First-principles data

| Formula | Space group | Theory | Cell volume per atom [Å³/atom] | experiment |
|---|---|---|---|---|
| TlAlPAs | P-4m2 | r2SCAN | 25.0 | - |
| zinc-blende CdSe | F-43m | WC | 28.4 | CdSe (P63mc): volume = 28.05 Å³/atom (diffraction) |